Simulation summary

PET-OMat-S (machine-learned potential) gives Ti2Sr2Sb2OF2 in I4/mmm (+2.25% biaxial strain in the (001) plane) a lowest zone-centre optic mode frequency (negative when imaginary) of 71.67 cm^-1. GFN1-xTB (tight binding) predicts that MoNb2TaS8 in P-6m2 (remark: doubtful: it relaxed to a cell whose proportions differ from the given one's by over 8%) has a mean atomic volume of 16.8 A^3/atom. BLYP gives CdBa2O3 in Pnma a formation energy per atom of -2.40 eV/atom. revTPSS gives Cu3Au-type SnPt3 (+2% uniaxial strain along [111]) a mean atomic volume of 16.1 A^3/atom. In the lab, unstrained SnPt3 (Pm-3m) shows a volume of 16.00 Å³/atom (diffraction). PET-MAD-S 1.6 (machine-learned potential) gives Ba2SeH2 in I4/mmm (+1.6% uniaxial strain along [100]) an energy relative to the unstrained structure of 1.418 meV per atom and a σ_uniaxial (tensile > 0) of 1.175 GPa. LDA (VWN) gives Rh3Ga in Fm-3m a calculated electronic band gap of 0.00 eV. SCAN+rVV10 gives PbTlSbBr6 in P312 a formation energy per atom of -0.97 eV/atom. sX-LDA predicts that AuCu2Sn3 in P63/mmc has a calculated electronic band gap of 0.00 eV. r2SCAN+rVV10 gives Ni2Te in Cmcm (on the lattice of Ni2Se) a mean distance to the closest neighbouring atom of 2.422 Å and a ⟨dNN⟩ (Te site, 4-fold coordination) of 2.439 Å. r2SCAN+D3(BJ) gives C14H14B2N2O12Pt in P-1 (at 3 GPa) a mean atomic volume of 8.6 A^3/atom. Experiment gives C14H14B2N2O12Pt (P-1) at ambient pressure a volume of 10.03 Å³/atom (173 K, diffraction). r2SCAN predicts that Zn3HgMg3S7 in R3m has a CBM effective mass of 0.25 m_e. HSE06+D3 predicts that Nb2O5 in P-1 has a calculated direct gap Eg,dir of 4.568 eV and a hole conductivity effective mass (directional harmonic mean) of 1.001 m_e. Measurements on Nb2O5 (orthorhombic, Pbam) find a band gap of 3.5 eV. LDA gives SnAuSb in P3m1 (remark: doubtful: it includes the strain energy of another functional's geometry) a formation energy per atom of -0.11 eV/atom. PBEsol predicts that Al3ScBa2O8 in P3 (remark: doubtful) has a hole conductivity effective mass (directional harmonic mean) of 4.163 m_e. r2SCAN predicts that SnCuNiPd in Pmmm (+1.2% shear strain between [001] and [010]) has a lowest zone-centre optic mode frequency (negative when imaginary) of 111.8 cm^-1. r2SCAN+D3(BJ) predicts that SnHf4S5Se5 in P3m1 has a hole conductivity effective mass (directional harmonic mean) of 0.286 m_e. r2SCAN predicts that CaOF in C2/m (+2.4% biaxial strain in the (001) plane) has a mean atomic volume of 13.4 A^3/atom. AM05 predicts that FeGe2 in P4/mmm (spins ferromagnetic) has a net spin moment of 0.05 μ_B/atom. r2SCAN predicts that BeZn3N2O in P4/mmm has a DOS within ~0.2 eV of EF of 0.042 states/eV per atom, an arithmetic mean of the Voigt and Reuss shear moduli of 46.38 GPa, a VRH Young's modulus of 126.6 GPa, an elastic stiffness c11 of 278.2 GPa, an elastic stiffness c12 of 75.41 GPa and an elastic stiffness c13 of 104.9 GPa. HSE06 gives Cu2BaO3 in Cmmm (+1% biaxial strain in the (001) plane, other dimensions held) a DOS within ~0.2 eV of EF of 0.187 states/eV per atom. HSE06 predicts that fluorite-type Sn2Pt (+0.75% biaxial strain in the (111) plane) has a calculated electronic band gap of 0.00 eV. AM05 predicts that Cu3ZnAl2 in Imma (remark: doubtful: it includes the strain energy of another functional's geometry) has a formation energy per atom of -0.18 eV/atom. HSE06 gives ordered Mg3PdAl0.5Ga0.5 in Pmm2 a calculated electronic band gap of 0.00 eV. PBEsol+DMFT predicts that Mn6BGe2 in P-62m has a largest persistent d-electron local moment in the paramagnet of 2.880 μ_B and a maximum equal-time d-shell moment of 3.201 μ_B. PBEsol predicts that CuZr3N in Cmcm (remark: without LO-TO splitting) has a highest-frequency Γ mode without LO–TO splitting of 538 cm^-1. HSE12 gives PtFeBaP2 in F222 (-3% uniaxial strain along [110]) a DOS within ~0.4 eV of EF of 0.328 states/eV per atom and a maximum local spin moment of 3.180 μ_B. WC gives V2HfC2 in Immm a mean atomic volume of 11.9 A^3/atom. MACE-MPA-0 (machine-learned potential) predicts that GePtO4 in I4_1md has a lowest zone-centre optic mode frequency (negative when imaginary) of 89.37 cm^-1. PBEsol gives CsPuCO5 in P63/mmc a CBM effective mass of 4.70 m_e. HSE06+D3 gives C8H6Br4 in P-1 a calculated direct gap Eg,dir of 4.250 eV. HSE06 gives CdLaCsS3 in Cmcm a crystal density of 4.189 g/cm³, a mean distance to the closest neighbouring atom of 2.766 Å, a lattice parameter a of 4.328 Å, a cell parameter along the b axis of 15.62 Å and a unit cell dimension c of 11.27 Å. HSE06+D3 predicts that C7H6ClNO2 in P-1 (at 4.5 GPa) has a lattice parameter a of 3.462 Å, a cell parameter along the b axis of 5.301 Å, a unit cell dimension c of 16.36 Å, a crystal density of 1.932 g/cm³, a mean distance to the closest neighbouring atom of 1.193 Å and a smallest first-neighbour distance of hydrogen of 1.076 Å. Measurements on C7H6ClNO2 (P-1) find a = 3.872, b = 5.807, c = 17.372 Å (single crystal, 293 K, single-crystal X-ray diffraction, on the paper's own axes).